At the PBE0 level, an isolated sheet of Fe₂SSe (uniaxial Δa/a0 = -1.5%, with a the shortest lattice vector) shows a calculated band gap of 0.00 eV.

At the GFN1-xTB (tight binding) level, In2GaAlN4 (C2) shows a volume of 14.7 Å^3/atom.

According to DFT (PBE), TiZr₂O₆ (Immm, no. 71) (P = 3 GPa) has a maximum first-shell bond length around zirconium of 2.210 Å and a relative volume variation of -1.227 %.

At the DFT (PBEsol) level, CuIn2Te4 (I-4) (+1% biaxial strain in the (100) plane) shows a density of states within about 0.2 eV of the Fermi energy of 0.518 states/eV per atom, an energy relative to the unstrained structure of 0.509 meV atom⁻¹ and a ⟨σ∥⟩ (tension positive) of 0.340 GPa.

At the DFT (r2SCAN) level, MoB-type WB (under biaxial strain of -1.6% in the (001) plane) shows a strain perpendicular to the (001) plane of 1.460 %.

At the DFT (PBE) level, LuTaN2F2 (P-4m2) shows a volume of 12.1 Å^3/atom.

According to AM05, Cr₂HfCN₂ (I4/mmm, no. 139) (remark: not the ground state) has a density of states within about 0.2 eV of the Fermi energy of 0.683 states/eV per atom, a near-EF spin polarization of 60.07 % and a max. atomic spin moment ms of 2.277 Bohr magnetons.

At the HSE06@PBE level, BiPF₁₀ (P1̄, no. 2) shows a calculated band gap of 3.92 eV.

At the PBE+D3(BJ) level, trigonal Te (P3221) shows a wavenumber of the lowest-lying optical phonon at the Brillouin zone centre (negative if imaginary) of 80.31 cm^-1.

According to PET-MAD-S 1.6 (machine-learned potential), Al4PAs3 (Pmm2) (+2% biaxial strain in the (001) plane) has an energy relative to the unstrained structure of 5.909 meV atom⁻¹ and a ⟨σ∥⟩ (tension positive) of 2.088 GPa.

At the DFT-LDA level, FePtNi (P3m1) shows a density of states within about 0.2 eV of the Fermi energy of 0.911 states/eV per atom, an average Fermi velocity of 3.828 10⁵ m/s, a near-EF spin polarization of -51.79 % and a max. atomic spin moment ms of 2.677 Bohr magnetons.

At the optB88-vdW level, rock-salt LaS (Fm-3m) shows a formation energy from the elements of -2.44 eV per atom. In the lab, LaS (Fm-3m) shows a formation enthalpy of -455 kJ/mol (298 K, thermochemical tables).

At the DFT (PBE) level, TaAl5 (R-3c) shows a volume of 16.3 Å^3/atom.

At the DFT (r2SCAN) level, Ni4Cd3Si3 (Pm) shows a density of states within about 0.2 eV of the Fermi energy of 0.261 states/eV per atom.

According to HSE06@PBE, Al₄Sb₃P (P4̄3m, no. 215) (uniaxial strain ∥ [111]: +3%, transverse dimensions constant) has a calculated direct band gap of 1.460 eV.

At the DFT (PBEsol) level, PbTiO₃ (I4/mcm, no. 140) (remark: doubtful: it includes the strain energy of another functional's geometry) shows a formation energy from the elements of -2.34 eV per atom. In experiments on PbTiO3 (macedonite, P4mm), the formation enthalpy is -1198.7 kJ/mol (298.15 K).

At the DFT (PBEsol) level, Mg₂PtPb (P6₃/mmc, no. 194) (P = 0.5 GPa) shows a lattice constant a of 4.718 Å, a lattice constant c of 8.404 Å, a ρ_calc of 9.242 g/cm³, a mean nearest-neighbor separation of 2.721 Å, a shortest Mg–X distance (X in the first shell) of 2.720 Å and a maximum first-shell bond length around magnesium of 3.101 Å.

According to DFT (r2SCAN), W7Mo (P-4m2) (-2% uniaxial strain along [110]) has a lattice constant a of 5.044 Å, a lattice constant c of 5.053 Å, a ρ_calc of 17.87 g/cm³, a mean nearest-neighbor separation of 2.587 Å, a shortest Mo–X distance (X in the first shell) of 2.527 Å and a maximum first-shell bond length around molybdenum of 3.120 Å.

According to RPBE, NiSi (Fm3̄m, no. 225) has a density of states within about 0.2 eV of the Fermi energy of 0.618 states/eV per atom, an average Fermi velocity of 7.694 10⁵ m/s and a ΔE (vs. P213 phase) of 455.0 meV atom⁻¹.

According to DFT (PBE), NbCoSn (F4̄3m, no. 216) has a volume of 17.7 Å^3/atom. In the lab, it shows a volume of 17.53 Å³/atom (diffraction).

According to rev-vdW-DF2, Ta3Nb3Br16 (Cm) (-0.5% biaxial strain in the (001) plane) has a volume of 25.5 Å^3/atom.

According to r2SCAN+D3(BJ), InB₂PAs₂ (P3m1, no. 156) has a volume of 17.1 Å^3/atom.

According to HSE06@PBE, W₂TeO₉ (Cmmm, no. 65) has a calculated direct band gap of 3.127 eV.

At the LAK level, AgCu₂Sn (R3̄m, no. 166) shows a density of states within about 0.2 eV of the Fermi energy of 0.214 states/eV per atom.